{"compound": "In2S3", "space_group": "Cmc21, no. 36", "method": "r2SCAN+rVV10", "remark": "without LO-TO splitting", "highest Γ-point phonon frequency [cm-1]": 360, "expt.": "In2S3 (tetragonal defect spinel, I41/amd): highest zone-centre phonon = 367 cm⁻¹ (Raman scattering)"}
{"compound": "La2CuTiS5", "space_group": "Cmc21, no. 36", "method": "r²SCAN", "remark": "without LO-TO splitting", "highest Γ-point phonon frequency [cm-1]": 346}
{"compound": "AlNbO4", "space_group": "Pnc2, no. 30", "method": "r²SCAN", "remark": "without LO-TO splitting", "highest Γ-point phonon frequency [cm-1]": 883}
{"compound": "InSiS3", "space_group": "P-31m, no. 162", "method": "r2SCAN+rVV10", "remark": "without LO-TO splitting", "highest Γ-point phonon frequency [cm-1]": 589}
{"compound": "alpha-Tb2S3", "method": "r²SCAN", "remark": "without LO-TO splitting", "highest Γ-point phonon frequency [cm-1]": 342}
{"compound": "NdSe2", "space_group": "P21/c, no. 14", "method": "r2SCAN+rVV10", "remark": "without LO-TO splitting", "highest Γ-point phonon frequency [cm-1]": 210}
{"compound": "Cs3MnF7", "space_group": "P4/mbm, no. 127", "method": "r2SCAN+U", "remark": "without LO-TO splitting", "highest Γ-point phonon frequency [cm-1]": 639}
{"compound": "BeS", "space_group": "P63mc", "method": "r²SCAN", "remark": "without LO-TO splitting", "highest Γ-point phonon frequency [cm-1]": 673}
{"compound": "rhombohedral InSe", "method": "r2SCAN+rVV10", "remark": "without LO-TO splitting", "highest Γ-point phonon frequency [cm-1]": 228, "expt.": "highest zone-centre phonon = 227 cm⁻¹ (gamma (layered), Raman)"}
{"compound": "Ba3WO6", "space_group": "C2/m", "method": "r²SCAN", "remark": "without LO-TO splitting", "highest Γ-point phonon frequency [cm-1]": 792}
{"compound": "Co2(OH)3Br", "space_group": "C2/m, no. 12", "method": "r2SCAN+U", "remark": "without LO-TO splitting", "highest Γ-point phonon frequency [cm-1]": 3698}
{"compound": "MnVF6", "space_group": "P-1", "method": "r2SCAN+U", "remark": "without LO-TO splitting", "highest Γ-point phonon frequency [cm-1]": 584}
{"compound": "Ba2N", "space_group": "R-3m, no. 166", "method": "r2SCAN+rVV10", "remark": "without LO-TO splitting", "highest Γ-point phonon frequency [cm-1]": 341}
{"compound": "Ba2La2Mn4O11", "space_group": "Cmmm, no. 65", "method": "r2SCAN+U", "remark": "without LO-TO splitting", "highest Γ-point phonon frequency [cm-1]": 623}
{"compound": "LiErP4O12", "space_group": "C2/c", "method": "r²SCAN", "remark": "without LO-TO splitting", "highest Γ-point phonon frequency [cm-1]": 1327}
{"compound": "Sm3Cu3Sb4", "space_group": "I-43d, no. 220", "method": "r²SCAN", "remark": "without LO-TO splitting", "highest Γ-point phonon frequency [cm-1]": 192}